{"formula": "BeZr6I12", "sg": "R-3", "xc": "HSE06", "dominant Raman peak frequency from the HSE06 hybrid functional [cm-1]": 123, "Raman scattering efficiency of the strongest peak above 50 cm⁻¹ (HSE06) [10⁻⁹ per cm and steradian]": 2419.9, "total Raman dS/dΩ (HSE06, non-LO modes with ω > 50 cm⁻¹) [10⁻⁹ per cm and steradian]": 8562.7, "area of the most intense Raman band as a percentage of the total spectral area (HSE06) [%]": 28, "frequency of the highest optical mode at Γ calculated with the HSE06 hybrid functional, neglecting LO–TO splitting [cm-1]": 649}
{"formula": "K2NiO2", "sg": "I4/mmm", "xc": "HSE06", "remark": "with a line 70% as strong at 755 cm⁻¹", "dominant Raman peak frequency from the HSE06 hybrid functional [cm-1]": 156}
{"formula": "mercuric iodide (HgI2)", "sg": "Cmce", "experimental value": "HgI2 (red, P42/nmc): highest zone-centre phonon 144 cm⁻¹ (single crystal, B1g mode; some weaker modes not observed, Raman)", "xc": "HSE06+D3", "dominant Raman peak frequency from the HSE06 hybrid functional [cm-1]": 137, "Raman scattering efficiency of the strongest peak above 50 cm⁻¹ (HSE06) [10⁻⁹ per cm and steradian]": 2214.0, "total Raman dS/dΩ (HSE06, non-LO modes with ω > 50 cm⁻¹) [10⁻⁹ per cm and steradian]": 2345.3, "area of the most intense Raman band as a percentage of the total spectral area (HSE06) [%]": 94, "frequency of the highest optical mode at Γ calculated with the HSE06 hybrid functional, neglecting LO–TO splitting [cm-1]": 199}
{"formula": "CsCu3O2", "sg": "P-3m1", "xc": "HSE06", "remark": "relaxed again to a volume 8% larger than its try's", "dominant Raman peak frequency from the HSE06 hybrid functional [cm-1]": 479, "Raman scattering efficiency of the strongest peak above 50 cm⁻¹ (HSE06) [10⁻⁹ per cm and steradian]": 48.9, "total Raman dS/dΩ (HSE06, non-LO modes with ω > 50 cm⁻¹) [10⁻⁹ per cm and steradian]": 78.1, "area of the most intense Raman band as a percentage of the total spectral area (HSE06) [%]": 63, "frequency of the highest optical mode at Γ calculated with the HSE06 hybrid functional, neglecting LO–TO splitting [cm-1]": 612}
{"formula": "Mn2HF3", "sg": "P42/m", "xc": "HSE06", "dominant Raman peak frequency from the HSE06 hybrid functional [cm-1]": 1088, "Raman scattering efficiency of the strongest peak above 50 cm⁻¹ (HSE06) [10⁻⁹ per cm and steradian]": 53.2, "total Raman dS/dΩ (HSE06, non-LO modes with ω > 50 cm⁻¹) [10⁻⁹ per cm and steradian]": 105.0, "area of the most intense Raman band as a percentage of the total spectral area (HSE06) [%]": 51, "frequency of the highest optical mode at Γ calculated with the HSE06 hybrid functional, neglecting LO–TO splitting [cm-1]": 1324}
{"formula": "gadolinium aluminate perovskite", "xc": "HSE06", "remark": "with a line 89% as strong at 240 cm⁻¹", "dominant Raman peak frequency from the HSE06 hybrid functional [cm-1]": 323}
{"formula": "antimony(III) oxyfluoride (SbOF)", "sg": "P212121", "xc": "HSE06+D3", "dominant Raman peak frequency from the HSE06 hybrid functional [cm-1]": 433, "Raman scattering efficiency of the strongest peak above 50 cm⁻¹ (HSE06) [10⁻⁹ per cm and steradian]": 471.9, "total Raman dS/dΩ (HSE06, non-LO modes with ω > 50 cm⁻¹) [10⁻⁹ per cm and steradian]": 1278.4, "area of the most intense Raman band as a percentage of the total spectral area (HSE06) [%]": 37, "frequency of the highest optical mode at Γ calculated with the HSE06 hybrid functional, neglecting LO–TO splitting [cm-1]": 787}
{"formula": "CuPdO2", "sg": "Pmna", "xc": "HSE06", "dominant Raman peak frequency from the HSE06 hybrid functional [cm-1]": 680, "Raman scattering efficiency of the strongest peak above 50 cm⁻¹ (HSE06) [10⁻⁹ per cm and steradian]": 126.0, "total Raman dS/dΩ (HSE06, non-LO modes with ω > 50 cm⁻¹) [10⁻⁹ per cm and steradian]": 223.7, "area of the most intense Raman band as a percentage of the total spectral area (HSE06) [%]": 56, "frequency of the highest optical mode at Γ calculated with the HSE06 hybrid functional, neglecting LO–TO splitting [cm-1]": 680}
{"formula": "copper(II) tantalate (CuTa2O6)", "sg": "P21/c", "xc": "HSE06", "remark": "with a line 91% as strong at 668 cm⁻¹", "dominant Raman peak frequency from the HSE06 hybrid functional [cm-1]": 646}
{"formula": "NaZnInMoN4", "sg": "Pc", "xc": "HSE06", "dominant Raman peak frequency from the HSE06 hybrid functional [cm-1]": 910, "Raman scattering efficiency of the strongest peak above 50 cm⁻¹ (HSE06) [10⁻⁹ per cm and steradian]": 418.6, "total Raman dS/dΩ (HSE06, non-LO modes with ω > 50 cm⁻¹) [10⁻⁹ per cm and steradian]": 1611.7, "area of the most intense Raman band as a percentage of the total spectral area (HSE06) [%]": 26, "frequency of the highest optical mode at Γ calculated with the HSE06 hybrid functional, neglecting LO–TO splitting [cm-1]": 910}
{"formula": "strontium carbide (SrC2)", "sg": "Cmce", "experimental value": "SrC2 (I4/mmm): highest zone-centre phonon 1847 cm⁻¹ (powder, Raman)", "xc": "HSE06+D3", "dominant Raman peak frequency from the HSE06 hybrid functional [cm-1]": 1946, "Raman scattering efficiency of the strongest peak above 50 cm⁻¹ (HSE06) [10⁻⁹ per cm and steradian]": 462.6, "total Raman dS/dΩ (HSE06, non-LO modes with ω > 50 cm⁻¹) [10⁻⁹ per cm and steradian]": 777.5, "area of the most intense Raman band as a percentage of the total spectral area (HSE06) [%]": 59, "frequency of the highest optical mode at Γ calculated with the HSE06 hybrid functional, neglecting LO–TO splitting [cm-1]": 1947}
{"formula": "Nd2NiO4", "sg": "P42/ncm", "xc": "HSE06", "remark": "with a line 94% as strong at 137 cm⁻¹", "dominant Raman peak frequency from the HSE06 hybrid functional [cm-1]": 472}
{"formula": "Sr4La4Al5TaSi2O24", "sg": "P-42m", "xc": "HSE06", "dominant Raman peak frequency from the HSE06 hybrid functional [cm-1]": 917, "Raman scattering efficiency of the strongest peak above 50 cm⁻¹ (HSE06) [10⁻⁹ per cm and steradian]": 49.4, "total Raman dS/dΩ (HSE06, non-LO modes with ω > 50 cm⁻¹) [10⁻⁹ per cm and steradian]": 143.3, "area of the most intense Raman band as a percentage of the total spectral area (HSE06) [%]": 34, "frequency of the highest optical mode at Γ calculated with the HSE06 hybrid functional, neglecting LO–TO splitting [cm-1]": 917}
{"formula": "BaZnOSe", "sg": "Cmcm", "xc": "HSE06", "dominant Raman peak frequency from the HSE06 hybrid functional [cm-1]": 137, "Raman scattering efficiency of the strongest peak above 50 cm⁻¹ (HSE06) [10⁻⁹ per cm and steradian]": 190.7, "total Raman dS/dΩ (HSE06, non-LO modes with ω > 50 cm⁻¹) [10⁻⁹ per cm and steradian]": 382.5, "area of the most intense Raman band as a percentage of the total spectral area (HSE06) [%]": 50, "frequency of the highest optical mode at Γ calculated with the HSE06 hybrid functional, neglecting LO–TO splitting [cm-1]": 606}
{"formula": "calcium carbide (CaC2)", "sg": "P63/mmc", "experimental value": "CaC2 (I4/mmm): highest zone-centre phonon 1860 cm⁻¹ (powder)", "xc": "HSE06+D3", "dominant Raman peak frequency from the HSE06 hybrid functional [cm-1]": 1950, "Raman scattering efficiency of the strongest peak above 50 cm⁻¹ (HSE06) [10⁻⁹ per cm and steradian]": 584.5, "total Raman dS/dΩ (HSE06, non-LO modes with ω > 50 cm⁻¹) [10⁻⁹ per cm and steradian]": 785.0, "area of the most intense Raman band as a percentage of the total spectral area (HSE06) [%]": 74, "frequency of the highest optical mode at Γ calculated with the HSE06 hybrid functional, neglecting LO–TO splitting [cm-1]": 1956}
{"formula": "MgTiN2", "sg": "R-3m", "xc": "HSE06", "remark": "with a line 81% as strong at 711 cm⁻¹", "dominant Raman peak frequency from the HSE06 hybrid functional [cm-1]": 492}